tetragonal ZnPd9Ta2 (P4/mmm) by DFT (r2SCAN) → cell length a 3.917 Å, lattice constant c 11.73 Å
orthorhombic RhHfAs (Pnma), Si-on-As substitution (SiAs), 1 out of 8 by DFT (r2SCAN) → cell length a 6.561 Å, b-axis lattice constant 3.895 Å, lattice constant c 7.566 Å, average nearest-neighbor distance at the 9-coordinate dopant site 2.613 Å, per-atom volume change ΔV/V_0 -0.393 %
orthorhombic Cd3MgSe2Te2 (Cmm2), Bi-on-Te substitution (BiTe), 1 out of 8 by DFT (r2SCAN) → cell length a 8.790 Å, b-axis lattice constant 8.993 Å, lattice constant c 6.382 Å, average nearest-neighbor distance at the 4-coordinate dopant site 2.858 Å, per-atom volume change ΔV/V_0 0.436 %
UAl3 (Pm-3m), Sn substituting for Al, 1 in 24 by DFT (PBEsol) (remark: not the ground state) → cell length a 4.232 Å, average nearest-neighbor distance at the 12-coordinate dopant site 3.043 Å, per-atom volume change ΔV/V_0 1.091 %
orthorhombic YBaNO (Pca21) by hybrid DFT (HSE06) → cell length a 7.111 Å, b-axis lattice constant 8.444 Å, lattice constant c 5.569 Å, crystallographic density D_x 5.090 g/cc, average nearest-neighbor distance ⟨d_NN⟩ 2.331 Å, shortest interatomic contact 2.234 Å
tetragonal ordered GaAs0.25Sb0.75 (P-4m2) by DFT (r2SCAN) → cell length a 4.262 Å, lattice constant c 12.00 Å
tetragonal ordered Hf0.25Zr0.75N (P4/mmm) by DFT (r2SCAN) → cell length a 3.231 Å, lattice constant c 9.154 Å
triclinic Hg3Cd4SeTe6 (P1) by DFT (r2SCAN) → cell length a 4.611 Å, b-axis lattice constant 10.27 Å, lattice constant c 11.26 Å
monoclinic ZrTe2S6 (C2/m) by r2SCAN+D3(BJ) → cell length a 12.05 Å, b-axis lattice constant 3.743 Å, lattice constant c 10.60 Å
CaGa2As2O7 (R32), S substituting for O (2-fold site), 1 in 21 by hybrid DFT (HSE06) → cell length a 5.191 Å, lattice constant c 24.46 Å, average nearest-neighbor distance at the 2-coordinate dopant site 2.198 Å, per-atom volume change ΔV/V_0 3.209 %
chalcopyrite ZnSiAs2 (I-42d), B substituting for Zn, 1 in 8 by DFT (r2SCAN) → cell length a 5.583 Å, lattice constant c 10.76 Å, average nearest-neighbor distance at the 4-coordinate dopant site 2.160 Å, per-atom volume change ΔV/V_0 -2.458 %
Mg9In2Al (P4/mmm), Ga substituting for Mg (site 1 of 4), 1 in 36 by DFT (r2SCAN) → cell length a 4.440 Å, lattice constant c 13.13 Å, average nearest-neighbor distance at the 12-coordinate dopant site 3.049 Å, per-atom volume change ΔV/V_0 -0.652 %
monoclinic ZrTe3 (P21/m), I-on-Te substitution (ITe) (site 1 of 3), 1 out of 24 by r2SCAN+D3(BJ) → cell length a 5.896 Å, b-axis lattice constant 3.933 Å, lattice constant c 10.23 Å, average nearest-neighbor distance at the 4-coordinate dopant site 3.027 Å, per-atom volume change ΔV/V_0 0.388 %
WC-type NbN, Fe-on-Nb substitution (FeNb), 1 out of 18 by DFT (r2SCAN) → cell length a 2.949 Å, lattice constant c 2.860 Å, average nearest-neighbor distance at the 6-coordinate dopant site 2.269 Å, per-atom volume change ΔV/V_0 -0.793 %
cubic IrAs3 (Im-3), Ru-on-Ir substitution (RuIr), 1 out of 8 by DFT (r2SCAN) → cell length a 8.511 Å, average nearest-neighbor distance at the 6-coordinate dopant site 2.436 Å, per-atom volume change ΔV/V_0 -0.097 %
orthorhombic PdPtTi (Pnma) by DFT (r2SCAN) → cell length a 5.013 Å, b-axis lattice constant 4.424 Å, lattice constant c 8.221 Å
rhombohedral NbZnF6 (R-3) by DFT (r2SCAN) → cell length a 5.120 Å, lattice constant c 14.16 Å
rhombohedral MgCN2 (R-3m), Mn-on-Mg substitution (MnMg), 1 out of 8 by DFT (r2SCAN) → cell length a 3.272 Å, lattice constant c 14.15 Å, average nearest-neighbor distance at the 6-coordinate dopant site 2.231 Å, per-atom volume change ΔV/V_0 0.669 %
α-MoNiO4 by hybrid DFT (HSE06) → cell length a 9.600 Å, b-axis lattice constant 8.786 Å, lattice constant c 7.629 Å, β (conventional cell) 114.0 °; vs expt.: a = 9.566, b = 8.734, c = 7.649 Å (single crystal, 298 K, X-ray diffraction, on the paper's own axes)
tetragonal TaCuAg2Te4 (P-42m) by DFT (PBEsol) → cell length a 6.256 Å, lattice constant c 5.947 Å, crystallographic density D_x 6.926 g/cc, average nearest-neighbor distance ⟨d_NN⟩ 2.611 Å, average distance between Ag and its 4 nearest neighbours 2.729 Å
tetragonal ZnAgAuPt (P4mm), Mn-on-Pt substitution (MnPt), 1 out of 8 by DFT (r2SCAN) → cell length a 2.864 Å, lattice constant c 7.729 Å, average nearest-neighbor distance at the 12-coordinate dopant site 2.782 Å, per-atom volume change ΔV/V_0 0.278 %
trigonal VMoC2 (P-3m1) by DFT (r2SCAN) → cell length a 2.906 Å, lattice constant c 5.415 Å, crystallographic density D_x 7.165 g/cc, average nearest-neighbor distance ⟨d_NN⟩ 2.136 Å, shortest interatomic contact 2.115 Å
beta-InSe (P63/mmc), Al substituting for Se, 1 in 16 by r2SCAN+D3(BJ) → cell length a 4.054 Å, lattice constant c 16.71 Å, average nearest-neighbor distance at the 3-coordinate dopant site 2.647 Å, per-atom volume change ΔV/V_0 -0.227 %
tetragonal Ca2RbCsAs2 (P4mm) by hybrid DFT (HSE06) → cell length a 5.177 Å, lattice constant c 8.147 Å, crystallographic density D_x 3.409 g/cc, average nearest-neighbor distance ⟨d_NN⟩ 3.200 Å, average distance between Cs and its 14 nearest neighbours 4.066 Å
LaPt4Zn2Al (R-3m) by DFT (r2SCAN) → cell length a 4.294 Å, lattice constant c 26.27 Å, crystallographic density D_x 12.79 g/cc, average nearest-neighbor distance ⟨d_NN⟩ 2.610 Å, shortest interatomic contact 2.484 Å
monoclinic Al2Au4Sr3 (C2/m), Ag-on-Au substitution (AgAu) (3-fold site), 1 out of 12 by DFT (r2SCAN) → cell length a 11.63 Å, b-axis lattice constant 4.616 Å, lattice constant c 9.057 Å, average nearest-neighbor distance at the 3-coordinate dopant site 2.672 Å, per-atom volume change ΔV/V_0 0.311 %
rhombohedral CeRbSe2 (R-3m) by DFT (PBEsol) → cell length a 4.328 Å, lattice constant c 23.56 Å, crystallographic density D_x 5.000 g/cc, average nearest-neighbor distance ⟨d_NN⟩ 3.074 Å, shortest interatomic contact 2.956 Å; vs expt.: a = 4.395, c = 23.786 Å (alpha-NaFeO2 type delafossite, 300 K, synchrotron x-ray and neutron powder co-refinement)
orthorhombic Bi3Ba5O (Fmmm) by DFT (r2SCAN) → cell length a 12.84 Å, b-axis lattice constant 13.79 Å, lattice constant c 15.99 Å
orthorhombic PtBr2I2 (Cmmm), Te-on-I substitution (TeI), 1 out of 10 by HSE06+D3 → cell length a 8.338 Å, b-axis lattice constant 9.219 Å, lattice constant c 3.962 Å, average nearest-neighbor distance at the 2-coordinate dopant site 2.617 Å, per-atom volume change ΔV/V_0 0.209 %
cubic RhFe4Ta (F-43m) by DFT (PBEsol) → cell length a 6.621 Å
Mn2Fe2Co3Ni9 (Pmm2), Pd substituting for Ni (site 9 of 9), 11.1% Pd by DFT (PBEsol) → cell length a 3.522 Å, b-axis lattice constant 3.561 Å, lattice constant c 13.99 Å, average nearest-neighbor distance at the 12-coordinate dopant site 2.547 Å, per-atom volume change ΔV/V_0 3.201 %
Ti4RuNi3 (P4/mmm), Pt substituting for Ni (site 2 of 3), 1 in 12 by DFT (r2SCAN) → cell length a 4.274 Å, lattice constant c 6.029 Å, average nearest-neighbor distance at the 8-coordinate dopant site 2.699 Å, per-atom volume change ΔV/V_0 0.964 %